First-principles data

According to r2SCAN, BaB₂SiS₆ [P1] has a volume of 19 Å³/atom. At the HSE06 level, GaInBP₃ [P6₃mc] shows a volume of 19 Å³/atom. At the r2SCAN level, CuNiPtHf [Pmmm] shows a volume of 14 Å³/atom. According to OFR2, IrRh₃ [Pm3̄m] has a volume of 14 Å³/atom. At the PBEsol level, GaMoNbSc [Cmm2] (remark: doubtful: it relaxed to a cell whose proportions differ from the given one's by over 8%) shows a volume of 17 Å³/atom. According to BLYP, In₂TlCsCl₄ [P2/m] has a volume of 39 Å³/atom. According to r2SCAN, CaZrCu2 [P4/mmm] has a volume of 20 Å³/atom. At the HSE06 level, ZnInGaS4 [I-4] shows a volume of 23 Å³/atom. According to SevenNet-0 (machine-learned potential), Ni₁₀PtFe [C2/m] (-0.8% uniaxial deformation along [010]) has a volume of 11 Å³/atom. At the optB86b-vdW level, GaInIr₂ [P4/mmm] shows a volume of 15 Å³/atom. At the r²SCAN+D4 level, GaAlZn₂Ag₂Te₆ [P1] (pressure: 6 GPa) shows a volume of 27 Å³/atom. According to PET-OMAD-S (machine-learned potential), rutile SnO2 [P42/mnm] (-4.5% uniaxial strain along [110]) has a volume of 12 Å³/atom. Measurements on unstrained SnO2 (P42/mnm) find a volume of 11.92 Å³/atom (diffraction).